First-principles data

rubidium aluminate in Pna2_1, No. 33, (010) face, 4.0 Å film
functional: PBEsol
calculated band gap: 2.23 eV

CGeSi4 in Imm2, No. 44, (100) face, 7.2 Å film
functional: PBEsol
surface energy: 1.13 J/m²

FeNiSi in Cmcm
functional: PET-OMat-S (machine-learned potential)
remark: not the ground state
bulk modulus: 185 GPa

Sc3BTl in Pm-3m
functional: LDA
volume: 19.2 Å³ per atom
lab value: volume = 18.47 Å³/atom (diffraction)

Zn4Se3Te in P1
functional: TASK
hole mass (harmonic mean over directions): 0.372 m_e

orthorhombic stannous sulfide in Pnma, No. 62, (010) face, 4.0 Å film
functional: PBE
electron affinity: 3.81 eV
lab value: SnS (Pnma): electron affinity = 3.65 eV (single crystal, 300 K, XPS and IPES)

gadolinium bismuth oxide Gd2BiO2 in I4/mmm, No. 139
functional: MACE-MPA-0 (machine-learned potential)
volume: 21.2 Å³ per atom

manganese aluminum antimonide Mn2AlSb in P2_1, No. 4, (100) face, 14.8 Å film
functional: r²SCAN
work function: 4.25 eV

Cu in Fm-3m
functional: LDA
Poisson's ratio (Hill average): 0.341
longitudinal speed of sound in a polycrystal: 5.524 km/s
transverse speed of sound in a polycrystal: 2.713 km/s
elastic Debye temperature: 410.1 K
lab value: Poisson's ratio = 0.35 (298 K), longitudinal speed of sound = 4760 m/s (fcc), transverse speed of sound = 2.3 km/s (298 K), Debye temperature = 344 K (calorimetric, limit T to 0 K)

strontium hafnium tin oxide Sr2HfSnO6 in I4/m, No. 87
functional: MACE-MPA-0 (machine-learned potential)
volume: 13.8 Å³ per atom

Pd-Ga compound Pd7Ga3 in C2/m, No. 12, In_Pd (site 4 of 4), 14.3% In
functional: r²SCAN
density of states within about 0.4 eV of the Fermi level: 0.348 states/eV per atom

manganese bismuthide in P6_3/mmc, No. 194, (10-10) face, 3.7 Å film
functional: SevenNet-0 (machine-learned potential)
surface energy: 0.50 J/m²

Sb2GaP2As in Cm, sheet, 1 layer
functional: PBEsol+D3(BJ)
remark: doubtful
electron affinity: 3.54 eV

PbSb2O6-type strontium metaantimonate in P-31m, No. 162, (10-11) face, 3.5 Å film
functional: HSE06@PBE
calculated band gap: 3.60 eV
lab value: bulk SrSb2O6 (P-31m): band gap = 5.0 eV (powder, optical)

Mo3VS7Se in Cm, No. 8, neutral Se_S (site 3 of 7), 24-atom cell
functional: PBE+D3(BJ)
density of states within about 0.4 eV of the Fermi level: 0.258 states/eV per atom

FeCo4 in Immm
functional: MEAM (force field)
shear modulus (Hill average): 77.66 GPa
Young's modulus (Hill average): 206.0 GPa

nitratine (NaNO3) in R-3c, neutral N interstitial, 30-atom cell
functional: r²SCAN
largest shift of a host atom: 1.000 Å

sodium lithium tantalum oxide NaLiTa2O6 in R3, No. 146, neutral Li_Na, 40-atom cell
functional: PBE
mean outward shift of the defect site's first shell of neighbours: -0.074 Å
largest shift of a host atom: 0.126 Å

VCr3B3C in Amm2, No. 38, (010) face, 4.4 Å film
functional: LDA
remark: doubtful
work function: 4.57 eV

In16Se5S7 in Pm
functional: PBEsol
remark: doubtful: it includes the strain energy of another functional's geometry
energy of mixing from In4Se3 and In4S3 in the Pnnm structure: 4.254 meV/atom

beryllium mercury zinc telluride BeHgZnTe3 in Cm, No. 8
functional: PBEsol
formation energy: -0.27 eV per atom

titanium vanadium carbide TiVC2 in R-3m, No. 166
functional: r²SCAN
density of states within about 0.2 eV of the Fermi level: 0.414 states/eV per atom
mean Fermi velocity: 4.184 10⁵ m/s

MgZnO2 in R-3m, (10-10) surface, 3.5 Å film
functional: PBEsol
calculated band gap: 1.49 eV
lab value: Mg0.5Zn0.5O (alloy): band gap = 4.5 eV (film, metastable solid solution)

orthorhombic Sr2Si in Pnma, (010) surface, 10.3 Å film
functional: PBEsol
ionization energy: 2.62 eV